Calculated properties

B2NAs [P-4m2, no. 115]
functional: PW91
remark: without LO-TO splitting
highest zone-center phonon: 839 cm-1

ordered Hf0.25Zr0.25Ti0.5O2 [Cmm2, no. 35], uniaxially strained by +1% along [100]
functional: r²SCAN
remark: without LO-TO splitting
highest zone-center phonon: 793 cm-1

Ga2CO [R-3m, no. 166]
functional: MACE-MPA-0 (machine-learned potential)
remark: without LO-TO splitting
highest zone-center phonon: 377 cm-1

YHfCoNi [Pmc2_1, no. 26]
functional: SevenNet-0 (machine-learned potential)
remark: without LO-TO splitting
highest zone-center phonon: 207 cm-1

wolframite-type ScTaO4 [P2/c], -3% biaxial strain in the (001) plane
functional: PET-MAD-S 1.6+D3(BJ) (machine-learned potential)
remark: without LO-TO splitting
highest zone-center phonon: 850 cm-1

Ag5CuSn2 [P2_1/m, no. 11]
functional: PET-OMat-S (machine-learned potential)
remark: without LO-TO splitting
highest zone-center phonon: 145 cm-1

galena (lead monosulfide), at a pressure of 1.5 GPa
functional: r²SCAN
remark: without LO-TO splitting
highest zone-center phonon: 69 cm-1
measured: PbS (Fm-3m) at ambient pressure: highest zone-centre phonon = 65.04 cm⁻¹ (300 K, zone-centre TO phonon)

molybdenum(IV) telluride, sheet
functional: PBEsol
remark: without LO-TO splitting
highest zone-center phonon: 296 cm-1

Pb2Ti2N3F3 [Pmmm, no. 47]
functional: PBE
remark: without LO-TO splitting
highest zone-center phonon: 771 cm-1

HfTaGe2 [P4/mmm, no. 123]
functional: MACE-MPA-0 (machine-learned potential)
remark: without LO-TO splitting
highest zone-center phonon: 203 cm-1

silver monoiodide-IV, under biaxial strain of +3% in the (001) plane, other dimensions fixed
functional: PBE+D3
remark: without LO-TO splitting
highest zone-center phonon: 111 cm-1
measured: AgI (P63mc): highest zone-centre phonon = 112 cm⁻¹ (nanostructure, Raman scattering)

ordered Zr0.5Ti0.5Si [Pmmm, no. 47]
functional: PBEsol
remark: without LO-TO splitting
highest zone-center phonon: 373 cm-1

yttrium monoaluminate [R32, no. 155]
functional: r²SCAN
remark: without LO-TO splitting
highest zone-center phonon: 716 cm-1

pyrite-type palladium diantimonide
functional: MACE-MPA-0 (machine-learned potential)
remark: without LO-TO splitting
highest zone-center phonon: 177 cm-1

LaB2 [P6/mmm, no. 191]
functional: PBEsol
remark: without LO-TO splitting
highest zone-center phonon: 610 cm-1

SiHfO4 [Cmmm, no. 65]
functional: PBEsol
remark: without LO-TO splitting
highest zone-center phonon: 853 cm-1
measured: SiHfO4 (I41/amd): highest zone-centre phonon = 1018 cm⁻¹ (Raman spectroscopy)